[r2SCAN] CuLiLa2Sr2S2Te4 in C2/m, monoclinic, superlattice with 2/2 periodicity: formation energy from the elements = -1.75 eV atom⁻¹
[PET-OMAD-S (machine-learned potential)] AuAgRb2C4 in P-4m2, tetragonal, superlattice with 2/2 periodicity: formation energy from the elements = 0.37 eV atom⁻¹
[HSE06] SrNa2SeS in P-3m1, trigonal, superlattice with 4/4 periodicity: reciprocal of the direction-averaged inverse hole effective mass = 0.835 m_e
[PET-OMat-S (machine-learned potential)] CsSbTe2 in R3m, rhombohedral: formation energy from the elements = -0.53 eV atom⁻¹
[PBEsol] InBiAsP in P3m1, trigonal, superlattice with 3/3 periodicity: formation energy from the elements = 0.08 eV atom⁻¹
[HSE06] ordered Fe3Si0.5Ge0.5 in P-4m2, tetragonal, superlattice with 2/2 periodicity (remark: doubtful): formation energy from the elements = -0.16 eV atom⁻¹
[rSCAN] ordered W0.5Mo0.5Ru in P4/mmm, tetragonal: near-Fermi-level density of states (DOS, window half-width ≈ 0.4 eV) = 0.950 states/eV per atom
[PET-MAD-S 1.6 (machine-learned potential)] HfTiGe4 in Amm2: Hill shear modulus = 67.74 GPa, Hill-averaged Young's modulus = 167.5 GPa, VRH Poisson's ratio = 0.236, aggregate compressional wave velocity VP = 4.806 km s⁻¹, vt (polycrystal) = 2.825 km s⁻¹, Debye temperature derived from elastic moduli = 363.6 K
[r2SCAN] chromium monocarbide in P63/mmc, hexagonal: density = 6.379 g/cm^3, ⟨dNN⟩ = 2.039 Å, lattice parameter along the a axis = 2.716 Å, c-axis length = 5.217 Å, average distance between C and its 6 nearest neighbours = 2.039 Å
[PBEsol] ZnSc2Se in Cmcm, orthorhombic: calculated VBM–CBM gap = 0.00 eV
[PBEsol] Cd3MgSe4 in R3m: reciprocal of the direction-averaged inverse hole effective mass = 0.220 m_e
[TM] Ru2VSi in Fm-3m, cubic (remark: not the ground state): near-Fermi-level density of states (DOS, window half-width ≈ 0.4 eV) = 0.700 states/eV per atom, spin polarization near the Fermi level = 72.16 %, maximum spin magnetic moment on a single atom = 0.929 μ_B
[rSCAN] body-centered cubic gold: mean atomic volume = 17.8 A^3/atom; vs experiment: Au (Fm-3m): volume = 16.96 Å³/atom (diffraction)
[r2SCAN] Ga2Hf4BC in R3m, rhombohedral, superlattice with 2/2 periodicity: density = 10.79 g/cm^3, ⟨dNN⟩ = 2.460 Å, lattice parameter along the a axis = 3.312 Å, c-axis length = 85.13 Å, average distance between C and its 6 nearest neighbours = 2.279 Å, average distance between B and its 6 nearest neighbours = 2.315 Å
[PBEsol] MgZnSn2Sb4 in I-4, 3 + 3 superlattice: mean atomic volume = 32.7 A^3/atom
[HSE06] ZrHfTeSe in Pm, monoclinic, superlattice with 2/2 periodicity: mean atomic volume = 22.2 A^3/atom